DFT results

r²SCAN+U and HSE06 gives CrHPO3·2H2O (space group P2_12_12_1) an elastic constant C11 of 66.5 GPa, an elastic constant C12 of 46.7 GPa, an elastic constant C13 of 41.2 GPa, an elastic constant C22 of 78.5 GPa, an elastic constant C23 of 35.6 GPa and an elastic constant C33 of 53.0 GPa.
Experiment gives GaTe (C2/m) a volume of 29.94 Å³/atom (diffraction). r²SCAN+rVV10 predicts that GaTe (space group R3m) has an average volume per atom of 30 Å³/atom.
r²SCAN with spin–orbit coupling gives mobile holes (h⁺) in Y3Si6N11 (space group P4bm) a thermoelectric power at 900 K and a carrier density of 1e+18 cm⁻³ of 700 μV K⁻¹, a thermoelectric power at 900 K and a carrier density of 1e+19 cm⁻³ of 502 μV K⁻¹, a thermoelectric power at 900 K and a carrier density of 1e+20 cm⁻³ of 305 μV K⁻¹ and a thermoelectric power at 900 K and a carrier density of 1e+21 cm⁻³ of 114 μV K⁻¹.
DFT (PBEsol) predicts that YRu4B4 (space group I4_1/acd) has a resistivity ρ at 300 K of 140 uOhm cm.
DFT (r2SCAN) predicts that CaIn2ZrO6 (space group R3) has a maximum polar-mode LO frequency ω_LO of 650 cm^-1.
r²SCAN+U predicts that Na4CoTeO6 (space group P2/c) (calculated at 600 K) has a force from third-order IFCs as % of that from second-order IFCs at classical thermal displacements of 24, a percent 4-phonon contribution to τ⁻¹ of heat-carrying phonons of 21 and a coherence contribution to lattice thermal conductivity in percent of 31.
DFT (r2SCAN) gives SrPdIn2 (space group Cmcm) a vibrational Helmholtz free energy at 50 K of 18 meV/atom, a vibrational Helmholtz free energy at 100 K of 11 meV/atom, a vibrational Helmholtz free energy at 200 K of -18 meV/atom, a vibrational Helmholtz free energy at 298 K of -59 meV/atom, a vibrational Helmholtz free energy at 600 K of -228 meV/atom and a vibrational Helmholtz free energy at 1000 K of -512 meV/atom.
DFT (r2SCAN) predicts that CaTiSi2O7 (space group C2) (remark: without LO-TO splitting) has an ω_max(Γ) of 996 cm^-1.
r²SCAN+rVV10 and HSE06 predicts that CrSiS3 (space group R-3) has a maximum polar-mode LO frequency ω_LO of 565 cm^-1.
r²SCAN+rVV10 predicts that C2H2N8O3Pb (space group C2/c) has a r.m.s. amplitude of vibration of lead parallel to the a axis at 298 K of 0.104 Å, an RMS atomic displacement (Pb, b axis, 298 K) of 0.122 Å, a r.m.s. amplitude of thermal vibration of Pb along the c-axis at T = 298 K of 0.115 Å, a r.m.s. amplitude of vibration of carbon parallel to the a axis at 298 K of 0.089 Å, an RMS atomic displacement (C, b axis, 298 K) of 0.125 Å and a r.m.s. amplitude of thermal vibration of C along the c-axis at T = 298 K of 0.088 Å.
r²SCAN with spin–orbit coupling gives Sr4AsNTe (space group Cmcm) (remark: The undoped crystal's own electrons and holes change the coefficient by 10 μV/K or more up to 10¹⁸ per cm³ at 600 K and up to 10¹⁹ at 900 K, and the second set's often at heavier doping and lower temperature too. Those values hang on the gap, and on giving electrons and holes the same relaxation time. r2SCAN usually makes a gap too narrow. HSE06 gives these bands a gap of 1.13 eV) an intrinsic thermopower at 600 K with a scattering rate proportional to the density of states of -508 μV K⁻¹ and an intrinsic thermopower at 900 K with a scattering rate proportional to the density of states of -363 μV K⁻¹.
DFT (r2SCAN) predicts that YbZnPb (space group P6_3mc) has a shortest Zn–Pb distance of 2.81 Å and a shortest Yb–Zn distance of 3.06 Å.
DFT (r2SCAN) predicts that C-type Pr2O3 (calculated at 600 K) has a median mean free path of heat-carrying phonons of 64 nm, a median v_g (heat carriers) of 2.7 km/s and a median lifetime of the phonons responsible for heat conduction of 18 ps.
r²SCAN+U with spin–orbit coupling predicts that TiNb3O6 (space group R-3) (remark: The undoped crystal's own electrons and holes change the coefficient by 10 μV/K or more up to 10¹⁸ per cm³ at 600 K and up to 10²⁰ at 900 K, and the second set's often at heavier doping and lower temperature too. Those values hang on the gap, and on giving electrons and holes the same relaxation time. HSE06 gives these bands a gap of 1.36 eV) has an intrinsic σ/τ along the a axis at 600 K of 0.0099 ×10¹⁸ per Ω m s, an intrinsic σ/τ along the a axis at 900 K of 0.16 ×10¹⁸ per Ω m s, a σ_cc/τ at zero doping and T = 600 K of 0.0043 ×10¹⁸ per Ω m s and a σ_cc/τ at zero doping and T = 900 K of 0.067 ×10¹⁸ per Ω m s.
hybrid DFT (HSE06) gives DyCu4In (space group F-43m) an intrinsic carrier concentration at 300 K of 6.3e+19 cm^-3, an intrinsic carrier concentration at 600 K of 8.9e+19 cm^-3 and an intrinsic carrier concentration at 900 K of 1.3e+20 cm^-3.
r²SCAN with spin–orbit coupling predicts that electron transport in NaCuTe (space group P4/nmm) has a thermoelectric power at 600 K and a carrier density of 1e+18 cm⁻³ of -342 μV K⁻¹, a thermoelectric power at 600 K and a carrier density of 1e+19 cm⁻³ of -167 μV K⁻¹ and a thermoelectric power at 600 K and a carrier density of 1e+20 cm⁻³ of -115 μV K⁻¹.
r²SCAN with spin–orbit coupling gives Na2PdC2 (space group P-3m1) (remark: The undoped crystal's own electrons and holes change the coefficient by 10 μV/K or more up to 10¹⁹ per cm³ at 900 K, and the second set's often at heavier doping and lower temperature too. Those values hang on the gap, and on giving electrons and holes the same relaxation time. r2SCAN usually makes a gap too narrow. HSE06 gives these bands a gap of 1.49 eV) an intrinsic carrier concentration at 600 K of 1.5e+16 cm^-3 and an intrinsic carrier concentration at 900 K of 6.2e+17 cm^-3.
DFT (r2SCAN) predicts that monoclinic InVO4 (space group C2/m) has a phonon frequency ω of the mode with the highest Raman intensity of 958 cm^-1, an area percentage of the strongest Raman peak of 13, a scattering efficiency per unit path length and solid angle of the strongest Raman peak of 100 ×10⁻⁹ per cm per sr, a total Raman efficiency S_tot of 800 ×10⁻⁹ per cm per sr and an average electronic contribution to the dielectric constant of 3.85.
DFT (r2SCAN) gives Ag2BeSnS4 (space group I-4) (calculated at 300 K) a median mean free path of heat-carrying phonons of 20 nm, a median v_g (heat carriers) of 1.6 km/s and a median lifetime of the phonons responsible for heat conduction of 10 ps.
r²SCAN+rVV10 predicts that Ba2MnTeSe2 (space group Pnma) (calculated at 300 K) has a κ_L ∥ a (within one 100 nm grain) of 1.2 W/m·K, an intragranular κ_lat along the b axis (grain size 100 nm) of 1.7 W/m·K and a grain-interior phonon thermal conductivity parallel to c at 100 nm grain size of 1.0 W/m·K.
r²SCAN with spin–orbit coupling predicts that BaYAgTe3 (space group Cmcm) (remark: The undoped crystal's own electrons and holes change the coefficient by 10 μV/K or more up to 10¹⁸ per cm³ at 900 K, and the second set's often at heavier doping and lower temperature too. Those values hang on the gap, and on giving electrons and holes the same relaxation time. r2SCAN usually makes a gap too narrow. HSE06 gives these bands a gap of 1.09 eV) has a S_undoped(600 K) of 74 μV K⁻¹ and a S_undoped(900 K) of 26 μV K⁻¹.
r²SCAN and r²SCAN+rVV10 gives BPS4 (space group I222) (remark: signs depend on the cell's orientation) an ionic Pockels coefficient r41 of 0.98 pm/V, an ionic Pockels coefficient r52 of 0.26 pm/V and an ionic Pockels coefficient r63 of 0.13 pm/V.
r²SCAN+U gives MnTiMoO6 (space group P42nm) (remark: has imaginary modes; without LO-TO splitting) an ω_max(Γ) of 805 cm^-1.
DFT (r2SCAN) predicts that CaZrRuO6 (space group P-31c) (calculated at 300 K) has a κ_L ∥ a (within one 100 nm grain) of 2.2 W/m·K, an intragranular κ_lat along the b axis (grain size 100 nm) of 2.2 W/m·K and a grain-interior phonon thermal conductivity parallel to c at 100 nm grain size of 1.6 W/m·K.